Calculated properties

[r2SCAN meta-GGA] AlCrO2 (R-3m): atomic volume = 10.4 Å³/atom
[r2SCAN+rVV10] triclinic NbSeF2 (P-1): atomic volume = 18.4 Å³/atom
[r2SCAN+rVV10] monoclinic Ga4Sn5O16 (C2/m), spin polarization neglected: atomic volume = 11.6 Å³/atom
[r2SCAN+rVV10] hexagonal Sc4Zr5S9 (P-6m2): atomic volume = 17.6 Å³/atom
[r2SCAN+rVV10] trigonal CrTi3Se6S2 (P-3m1): atomic volume = 20.7 Å³/atom
[r2SCAN meta-GGA] monoclinic TaVGe2 (P2_1), spin polarization neglected: atomic volume = 15.5 Å³/atom
[r2SCAN meta-GGA] rhombohedral NaAgF2 (R-3m): atomic volume = 13.3 Å³/atom
[r2SCAN+U] triclinic iron(III) phosphate (P-1): atomic volume = 13.0 Å³/atom [expt.: FePO4 (P3121): volume 13.62 Å³/atom (173 K, diffraction)]
[r2SCAN meta-GGA] trigonal LiZn2ScS4 (P-3m1): atomic volume = 19.0 Å³/atom
[r2SCAN+rVV10] La2S3 (P-4m2), no spin: atomic volume = 26.0 Å³/atom [expt.: La2S3 (Pnma): volume 25.78 Å³/atom (diffraction)]
[r2SCAN meta-GGA] rhombohedral NiGe3 (R-3m): atomic volume = 17.6 Å³/atom
[r2SCAN meta-GGA] tetragonal Cs4(OH)I3 (P4mm): atomic volume = 41.9 Å³/atom
[r2SCAN+rVV10] orthorhombic Y2GeTe4 (C222): atomic volume = 32.8 Å³/atom
[r2SCAN+rVV10] zinc blende manganese(II) telluride: atomic volume = 30.9 Å³/atom [expt.: MnTe (P63/mmc): volume 26.62 Å³/atom (diffraction)]
[r2SCAN+rVV10] lacunar spinel GeV4S8: atomic volume = 17.7 Å³/atom
[r2SCAN+rVV10] In2GeTe4 (I-4): atomic volume = 36.1 Å³/atom
[r2SCAN+rVV10] rhombohedral Li2Y2Ge2Mo9O24 (R3m): atomic volume = 12.1 Å³/atom
[r2SCAN meta-GGA] trigonal Mg2O (P-3m1): atomic volume = 13.3 Å³/atom
[r2SCAN meta-GGA] tetragonal zircon BiVO4 (I41/amd): atomic volume = 14.3 Å³/atom [expt.: volume 14.63 Å³/atom (diffraction)]
[r2SCAN meta-GGA] orthorhombic nickel monosilicide (Pmmn): atomic volume = 11.3 Å³/atom [expt.: NiSi (Pnma): volume 12.10 Å³/atom (diffraction)]
[r2SCAN meta-GGA] orthorhombic CaLaMnC2 (Pnma): atomic volume = 17.4 Å³/atom
[r2SCAN meta-GGA] trigonal ZrB3 (P-31m): atomic volume = 9.7 Å³/atom
[r2SCAN+U] grattarolaite (Fe3O3(PO4)) (R3m): atomic volume = 11.6 Å³/atom [expt.: volume 11.54 Å³/atom (diffraction)]
[r2SCAN meta-GGA] monoclinic Cu2AuO3 (C2): atomic volume = 11.0 Å³/atom